| crystal | space group | theory | result | observed |
|---|---|---|---|---|
| Ag3BiSe3 | R3c | r2SCAN+rVV10 | n(Ag 4d) per atom summed over filled states 9.8; mean energy of the filled silver 4d states measured from the valence band edge -4.24 eV; n(Bi 6s) per atom summed over filled states 1.9; mean energy of the filled bismuth 6s states measured from the valence band edge -11.23 eV; n(Bi 6p) per atom summed over filled states 2.4; n(Se 4p) per atom summed over filled states 4.7 | - |
| Ba5AlAt5 | C2/m | r2SCAN+rVV10 | V_zz(Al) 0.85 ×10²¹ V/m²; (V_xx − V_yy)/V_zz at the Al site 0.45; magnitude of the Al quadrupole coupling constant 3.00 MHz; highest-frequency Al NQR line 0.869 MHz | - |
| Cr5RuRh6 | Immm | r2SCAN | mean atomic volume 13.6 Å^3/atom | - |
| BaBiO(AsO4) | P-1 | r2SCAN | bulk modulus B_0 37 GPa | - |
| ZrCo2Zn | Fm-3m | r2SCAN | n(Zr 4d) per atom summed over filled states 3.5; Zr 4d-band center vs. E_F (occupied states) -2.19 eV; n(Co 3d) per atom summed over filled states 7.9; Co 3d-band center vs. E_F (occupied states) -1.74 eV; n(Zn 3d) per atom summed over filled states 9.9; Zn 3d-band center vs. E_F (occupied states) -6.87 eV | - |
| MnTiWO6 | P-31c | r2SCAN+U | electron DOS effective mass 7.2 m0; effective density of states in the conduction band at room temperature 4.9e+20 cm⁻³; energy separation to the next conduction band of the same spin 0.01 eV; effective mass of holes 3.6 m0; density of states effective mass of holes 9.6 m0; effective DOS N_v (T = 300 K) 7.5e+20 cm⁻³ | - |
| Y2ZrNiCu2Al3 | Amm2 | r2SCAN | magnitude of the Cu quadrupole coupling constant 13.2 MHz; highest-frequency Cu NQR line 6.67 MHz | - |
| arsenopyrite FeAsS | - | r2SCAN | shear modulus 130 GPa; Young's modulus E 304 GPa; Poisson ratio 0.17; D_calc 6.34 g/cm^3; hydrostatic bulk modulus 152 GPa; elastic anisotropy index Aᵁ 0.23 | density 6.1 g/cm³ (arsenopyrite), bulk modulus 123 GPa (powder, synchrotron X-ray diffraction in a diamond anvil cell to 28.2 GPa) |